Simulation summary

tetragonal SrAuGe3 (strontium gold germanide) (space group I4mm, no. 107) | GGA-PBE | ρ 7.45 g/cm^3 | energy above the convex hull of competing phases 8 meV/atom | cohesive energy 3.58 eV/atom | Fermi-level density of states 0.31 per eV per atom
monoclinic ZrTe2I2 (space group Cm, no. 8) | r²SCAN+D4 | cell volume per atom 40 Å³ per atom
VTcF6 (space group R-3) | r²SCAN+U+rVV10 | maximum local magnetic moment 2.09 Bohr magnetons | Js 0.00 T | ferromagnetic stabilization energy relative to the lowest competing magnetic order -102 meV per magnetic atom
tetragonal La2Pt2CdH5 (lanthanum platinum cadmium hydride) (space group P4/mbm, no. 127) | r²SCAN+D4 | enthalpy of formation -0.6 eV/atom
tetragonal intermetallic LuIrBe (space group I4_1md, no. 109) | r²SCAN | enthalpy of formation -0.7 eV/atom
SrCo12B6 (space group R-3m) | r²SCAN | ρ 7.50 g/cm^3 | energy above the convex hull of competing phases 22 meV/atom | cohesive energy 5.21 eV/atom | Fermi-level density of states 0.47 per eV per atom
monoclinic Cs2SiSe4 (space group C2/m, no. 12) | DD-RSH-CAM with spin-orbit coupling | calculated band-gap energy 3.8 eV
orthorhombic NaTlTaF7 (sodium thallium tantalum fluoride) (space group Cmcm, no. 63) | r²SCAN | ρ 5.81 g/cm^3 | energy above the convex hull of competing phases -12 meV/atom | cohesive energy 4.92 eV/atom
Cs2Nb3Tc3Se6 (space group P-6) | r²SCAN+rVV10 | enthalpy of formation -1.0 eV/atom
U2Cr2C3 (space group C2/m) | r²SCAN | enthalpy of formation -0.3 eV/atom
AgI (space group Pmmn) | r²SCAN | cell volume per atom 35 Å³ per atom [expt.: AgI (P6mm): volume 34.45 Å³/atom (diffraction)]
tetragonal KAgSe (potassium silver selenide) (space group P4/nmm, no. 129) | r²SCAN+rVV10 | ρ 4.93 g/cm^3 | cohesive energy 3.06 eV/atom [expt.: density 4.84 g/cm³ (PbFCl type, X-ray density, X-ray diffraction)]
cubic Cd3P2 (cadmium phosphide) (space group Pn-3m, no. 224) | r²SCAN+rVV10 | cell volume per atom 23 Å³ per atom [expt.: volume 22.25 Å³/atom (diffraction)]
cubic K2PdBr6, start: r²SCAN | GW (G₀W₀@r²SCAN) | calculated band-gap energy 2.0 eV
MnCr4VS8 (space group C2/m) | r²SCAN | maximum local magnetic moment 4.17 Bohr magnetons | Js 0.00 T | ferromagnetic stabilization energy relative to the lowest competing magnetic order -70 meV per magnetic atom
hexagonal intermetallic HfCo6 (space group P-6m2, no. 187) | r²SCAN | ρ 10.33 g/cm^3 | cohesive energy 5.04 eV/atom | Fermi-level density of states 0.59 per eV per atom
hexagonal Li4CaAs2 (lithium calcium arsenide) (space group P6_3/mmc, no. 194) | r²SCAN | calculated band-gap energy 1.1 eV
tetragonal Be2B3 (beryllium boride) (space group I-4, no. 82) | GGA-PBE | ρ 2.43 g/cm^3 | energy above the convex hull of competing phases -10 meV/atom | cohesive energy 5.27 eV/atom | Fermi-level density of states 0.08 per eV per atom
tetragonal CuAlGeSe4 (space group I-4, no. 82) | r²SCANh | enthalpy of formation -0.6 eV/atom
tetragonal NaFeN (sodium iron nitride) (space group P4_2/mmc, no. 131) | r²SCAN | calculated band-gap energy 0.0 eV
monoclinic OsSbSe (space group P2_1/c, no. 14) | r²SCAN | shear modulus 98 GPa | Young's modulus 241 GPa
monoclinic Li4VO4F (space group P2_1, no. 4) | r²SCAN | enthalpy of formation -2.7 eV/atom
Gd6PdZn3 (space group Immm) | r²SCAN | cell volume per atom 26 Å³ per atom
CaNi12B6 (space group R-3m) | r²SCAN | cell volume per atom 10 Å³ per atom [expt.: volume 10.22 Å³/atom (diffraction)]
orthorhombic AgBS3 (space group Pna2_1, no. 33) | r²SCAN | enthalpy of formation -0.3 eV/atom
tetragonal NaNH2 (space group I-4, no. 82) | r²SCAN | total magnetic moment per atom 0.0 Bohr magnetons per atom
monoclinic intermetallic EuIn4 (space group C2/m, no. 12) | r²SCAN | maximum local magnetic moment 6.93 Bohr magnetons | Js 0.00 T | magnitude of the spin polarization at the Fermi level 0.0 % | ferromagnetic stabilization energy relative to the lowest competing magnetic order -1 meV per magnetic atom
cubic RhO2H (space group P2_13, no. 198) | r²SCAN+rVV10 | cell volume per atom 8 Å³ per atom
rhombohedral Cu2Mg2Se2S (space group R3m, no. 160) | PBEsol, at 300 K with vibrations | V(300 K) from PBEsol including phonons 17.68 Å³ per atom
Cs2CoVCl6 (space group Pmma) | r²SCAN+U+rVV10 | ρ 3.67 g/cm^3 | energy above the convex hull of competing phases 0 meV/atom
orthorhombic ZrNI (space group Cmcm, no. 63) | HSE06 | calculated band-gap energy 2.6 eV
trigonal TlLu(SO4)2 (space group P-3m1, no. 164) | r²SCAN | calculated band-gap energy 5.6 eV